Calculated properties

Zn2Be3Se5 in C2 / r2SCANh / calculated band gap E<sub>g</sub> 3.71 eV
C<sub>2</sub>LuO<sub>6</sub>Tl in R-3 / PBE0 / calculated band gap E<sub>g</sub> 6.68 eV
AlCuTe<sub>4</sub>Zn<sub>2</sub> in I-42m / DD-r2SCANH with spin-orbit coupling / calculated band gap E<sub>g</sub> 2.22 eV
Ba3ZnTiN4 in P4/nmm / r2SCAN / calculated band gap E<sub>g</sub> 0.50 eV
CrSe in P4<sub>2</sub>/mmc / r2SCAN / calculated band gap E<sub>g</sub> 0.81 eV
Sc<sub>3</sub>Te in Pm-3m / PBE / calculated band gap E<sub>g</sub> 0.00 eV
Ag4BeF4 in F-43m / HSE06 / calculated band gap E<sub>g</sub> 2.87 eV
Br<sub>5</sub>CsFr<sub>2</sub> in C2/m / r2SCAN+rVV10 / calculated band gap E<sub>g</sub> 2.32 eV
LiO<sub>4</sub>ScZr in P4<sub>3</sub>22 / HSE06 / calculated band gap E<sub>g</sub> 5.76 eV
Ca<sub>3</sub>Mn<sub>6</sub>NiO<sub>16</sub> in Cm / HSE06 / calculated band gap E<sub>g</sub> 3.43 eV
Cs3YBr6 in P42/m / HSE06 / calculated band gap E<sub>g</sub> 5.38 eV
K<sub>2</sub>SiTe<sub>4</sub>Zn in I-42m / HSE06 / calculated band gap E<sub>g</sub> 1.70 eV
Pt3B2 in R32 / r2SCAN / calculated band gap E<sub>g</sub> 0.00 eV
Ba<sub>2</sub>LaO<sub>6</sub>Sb in C2/m / HSE06 / calculated band gap E<sub>g</sub> 5.81 eV
Na<sub>3</sub>P in Fm-3m / evGW0 / calculated band gap E<sub>g</sub> 2.07 eV
Br<sub>3</sub>CsSn in P-1 / HSE06 / calculated band gap E<sub>g</sub> 1.81 eV
Ba2OSe in R-3m / r2SCAN / calculated band gap E<sub>g</sub> 2.10 eV
Hg3OCl2 in Imma / HSE06 / calculated band gap E<sub>g</sub> 1.27 eV
Cs<sub>2</sub>Rb<sub>2</sub>S<sub>3</sub>Se in Pmm2 / r2SCAN / calculated band gap E<sub>g</sub> 1.68 eV
BiBrTe in P3m1 / optB86b-vdW / calculated band gap E<sub>g</sub> 1.08 eV [experiment: band gap 0.6 eV (CdI2 type, approximate value)]
RbSeTl in Pnma / HSE06 / calculated band gap E<sub>g</sub> 2.01 eV
BaNiP2 in Cmcm / HSE06 with spin-orbit coupling / calculated band gap E<sub>g</sub> 1.20 eV
antifluorite Li<sub>2</sub>Se in Fm-3m / HSE06 / calculated band gap E<sub>g</sub> 3.81 eV
LiNbO<sub>6</sub>Y<sub>2</sub> in P2<sub>1</sub>/c / HSE06 / calculated band gap E<sub>g</sub> 5.15 eV
LiO<sub>5</sub>PV in P1 / r2SCAN+U / calculated band gap E<sub>g</sub> 1.53 eV
AgHgIS in Pmc2<sub>1</sub> / HSE06 / calculated band gap E<sub>g</sub> 2.42 eV
CsPtRb in Pnma / HSE06 / calculated band gap E<sub>g</sub> 2.33 eV
Al<sub>4</sub>IrSi<sub>2</sub>Sm in P4/mmm / PBE (remark: 4f levels left out) / calculated band gap E<sub>g</sub> 0.00 eV
B<sub>2</sub>NiV in Pnma / r2SCAN / calculated band gap E<sub>g</sub> 0.00 eV
FIPt in Pc / HSE06 / calculated band gap E<sub>g</sub> 1.59 eV
RbIn2SbO6 in P1 / HSE06 / calculated band gap E<sub>g</sub> 3.99 eV
Ag<sub>2</sub>BaSe<sub>4</sub>Sn in I222 / DD-RSH-CAM with spin-orbit coupling / calculated band gap E<sub>g</sub> 1.41 eV [experiment: band gap 1.42 eV (298 K, diffuse reflectance)]